We ran PBEsol on anatase HfO2 (space group I41/amd) (under uniaxial strain of -1% in the [001] direction) and found that its lowest optical phonon at the zone centre (negative if imaginary) is 116.9 cm⁻¹, its mean lattice thermal conductivity at 300 K is 17.74 W/(m K), its lattice thermal conductivity across the c axis at 300 K is 21.96 W/(m K), its lattice thermal conductivity along the c axis at 300 K is 9.291 W/(m K) and its mean lattice thermal conductivity at 300 K with a single isotope of each element is 17.81 W/(m K). In the lab, unstrained HfO2 (monoclinic, P21/c) shows a thermal conductivity of 1.14 W/(m K). In the lab, unstrained HfO2 (phase not stated) shows a thermal conductivity of 1.7 W/(m K) (298 K, typical insulator ceramic, specific gravity 9.0) and a thermal conductivity of 1.1 W/(m K) (298 K). When BaZnO2 (space group Cmcm) ((010) in-plane biaxial strain of +2%, no out-of-plane cell relaxation) is calculated with PBEsol, the static dielectric constant is 22.6. When TaAu (space group P4/nmm) (under uniaxial strain of -2.4% in the [100] direction) is calculated with PET-OMAD-S (machine-learned potential), the lowest optical phonon at the zone centre (negative if imaginary) is 55.15 cm⁻¹. When hexagonal Li3Sb (space group P63/mmc) is calculated with PBEsol+D3, the volume is 18.7 Å³/atom. In experiments on it, the volume is 19.88 Å³/atom (diffraction).